Mo2V2S7Se (space group Pm) by revPBE => density of states within about 0.4 eV of the Fermi level 0.303 states/eV per atom, spin polarisation near the Fermi level -21.71 %, largest spin moment on one atom 0.658 μB
MoSi (space group P213) by DFT-PBE => density 7.097 g/cm³, mean distance to the nearest neighbour 2.443 Å, lattice constant a 4.878 Å, mean distance from the Mo site to its 7 nearest neighbours 2.619 Å
NbWS3Te (space group P-6m2), uniaxial strain ε = -1.6% along [11-20] by PBE+D3(BJ) => mean transverse strain 0.369 %
Al2PAs (space group R3m), using the Ga2PAs cell parameters by DFT-r2SCAN => calculated smallest direct gap 2.614 eV
wurtzite GaP (space group P63mc) by GW (G0W0 from PBE) => calculated smallest direct gap 1.897 eV [experiment: GaP (P63mc): band gap = 2.19 eV (nanostructure, film, 10 K, photoluminescence excitation)]
AlB3N4 (space group P3m1), ε_biax = +2% in the (11-20) plane by DFT-PBE => volume 7 Å³ per atom
MoWN2 (space group Pmma), uniaxial strain ε = +1% along [010] by SevenNet-l3i5 (machine-learned potential) => energy relative to the unstrained cell 1.049 meV/atom, uniaxial stress, positive in tension 3.217 GPa
Cd3Se2Te (space group Cmc21), (010) in-plane biaxial strain of +2%, no out-of-plane cell relaxation by DFT-PBEsol => mean distance to the nearest neighbour 2.699 Å, shortest distance from Cd to its first shell of neighbours 2.672 Å, longest distance from Cd to its first shell of neighbours 2.841 Å
TiWCSi (space group R3m) by PET-OMAD-S (machine-learned potential) => elastic constant C11 265.2 GPa, elastic constant C12 134.1 GPa, elastic constant C13 153.0 GPa, elastic constant C33 338.3 GPa, elastic constant C44 0.76 GPa
Si5GeN8 (space group Pm) by PET-OMAD-S (machine-learned potential) => formation energy -1.1 eV per atom
MoW2HfN4 (space group P3m1) by DFT-PBE => density of states within about 0.2 eV of the Fermi level 0.353 states/eV per atom
HfZrPb2O6 (space group R3m), uniaxial strain ε = +1.6% along [0001] by DFT-PBE (remark: doubtful) => hole mass (harmonic mean over directions) 1.016 m_e
Mg3CdS2Se2 (space group P3m1), at 8 GPa by DFT-PBE => elastic constant C33 101.0 GPa, elastic constant C44 8.59 GPa
Si7C4Ge3 (space group R3m) by rev-vdW-DF2 => volume 14 Å³ per atom
Ni3CoGe2Si2 (space group Pm) by DFT-PBEsol => density of states within about 0.2 eV of the Fermi level 0.303 states/eV per atom
PbRbI2Br (space group P4/mmm), at 1 GPa by rVV10 => hole mass (harmonic mean over directions) 0.132 m_e